Simulation summary

| Crystal | Symmetry | experimental value | Method | Remark | Result |
|---|---|---|---|---|---|
| cubic La2O3 | Ia-3 | volume = 18.62 Å³/atom (diffraction) | PBE+D3 | - | mean atomic volume 18.2 Å³ per atom |
| Rh1 Sn2 | I4/mcm, #140 | - | revPBE+D3 | - | enthalpy of formation -0.46 eV per atom |
| ferroelectric LiNbO$_{3}$ | R3c, #161 | C33 = 245 GPa (single crystal), C44 = 60 GPa (single crystal), C66 = 75 GPa (single crystal, constant electric field) | vdW-DF-cx | - | elastic constant C$_{33}$ 232 GPa; elastic constant C$_{44}$ 60.9 GPa; elastic constant C$_{66}$ 70.6 GPa |
| Li$_{2}$SO$_{4}$·H$_{2}$O | P2$_{1}$, #4 | refractive index = 1.459 (monoclinic, at 589 nm, least principal value), size of the birefringence = 0.024 (single crystal, at 1064 nm) | PBE0 | of the electrons alone, at long wavelengths | refractive index 1.46; birefringence Δn 0.0275 |